Sn$_{3}$CdPb$_{2}$S$_{6}$ (C2/m, no. 12) by HSE => calculated band gap 0.90 eV
Fr2MgZnI6 (P-3m1) by WC => calculated band gap 2.07 eV
Li4CaSb2 (R-3m) by MS-PBEl => volume 22.3 Å³ per atom
Ag$_{3}$PS$_{4}$ (silver thiophosphate) (Pmn2$_{1}$, no. 31), -1% biaxial strain in the (100) plane by r2SCAN+D4 => volume 20.8 Å³ per atom [experiment: unstrained Ag3PS4 (Pmn21): volume = 21.32 Å³/atom (diffraction)]
K$_{4}$H$_{2}$ClBr (P2/m, no. 10), +1.5% biaxial strain in the (001) plane by HSE (remark: without LO-TO splitting) => highest zone-center phonon frequency 588 cm⁻¹
Pb$_{3}$Ge$_{2}$S$_{2}$Se$_{3}$ (R3m, no. 160) by PET-OMat-S (machine-learned potential) => formation energy -0.40 eV per atom
Al$_{3}$PtMoTi (Amm2, no. 38) by HSE => elastic Debye temperature 446.4 K
Bi$_{2}$BaS$_{4}$ (Cmcm, no. 63), on the lattice of SrBi2S4 by HSE => calculated smallest direct gap 1.461 eV
AuPdTi$_{2}$ (Fm$\bar{3}$m, no. 225), on the lattice of Sc2PdAu by GGA-PBEsol => net magnetic moment 0.34 μB per atom
Zr$_{2}$Hf (P6/mmm, no. 191), -1.5% biaxial strain in the (0001) plane by r²SCAN => lowest optical phonon at the zone centre (negative if imaginary) 99.80 cm⁻¹
NaLuS$_{2}$ (sodium lutetium sulfide) (R$\bar{3}$m, no. 166), +1.5% biaxial strain in the (0001) plane by r²SCAN => calculated smallest direct gap 3.705 eV
BaMg2As2O8 (R-3) by GGA-PBEsol => mean electron effective mass 0.43 electron masses
PtNb$_{4}$ (Fmmm, no. 69) by MS1 => density of states within about 0.4 eV of the Fermi level 0.961 states/eV per atom
löllingite (iron diarsenide) by optB88-vdW (remark: doubtful: it includes the strain energy of another functional's geometry) => formation energy -0.13 eV per atom [experiment: formation enthalpy = -0.2971 eV/atom (powder, high-temperature calorimetry by Stolyarova)]
PbTl$_{2}$GeBr$_{6}$ (R3, no. 146) by GGA-PBEsol (remark: without LO-TO splitting) => highest zone-center phonon frequency 154 cm⁻¹
Ga$_{4}$PAs$_{3}$ (P$\bar{4}$m2, no. 115) by r2SCAN-L => formation energy -0.43 eV per atom
AlCoIrTa (R3m, no. 160) by MACE-MPA-0 (machine-learned potential) => volume 14.2 Å³ per atom
Cd$_{2}$MgSe$_{3}$ (Cmc2$_{1}$, no. 36) by r²SCAN => static dielectric constant 8.6
orthorhombic germanium selenide, -0.5% biaxial strain in the (001) plane by r2SCAN+rVV10 => energy relative to the unstrained cell 0.202 meV/atom, mean in-plane stress, positive in tension -0.266 GPa
Sn$_{2}$Se$_{3}$ (tin sesquiselenide) (R$\bar{3}$m, no. 166) by vdW-DF-cx => calculated band gap 0.00 eV
ScAlN2 (R3m), +2% uniaxial strain along [0001] by GGA-PBEsol => energy relative to the unstrained cell 4.275 meV/atom, uniaxial stress, positive in tension 5.702 GPa
Zn$_{2}$LiNaRb$_{2}$O$_{4}$ (Cm, no. 8) by GGA-PBEsol => lowest optical phonon at the zone centre (negative if imaginary) 51.33 cm⁻¹, mean electronic relative permittivity 3.632, long-wavelength refractive index (mean over directions) 1.906
NiRuSc$_{2}$ (P4/mmm, no. 123) by HSE => lowest optical phonon at the zone centre (negative if imaginary) 145.2 cm⁻¹
CdMgLa$_{2}$ (P4/mmm, no. 123) by r²SCAN => volume 30.8 Å³ per atom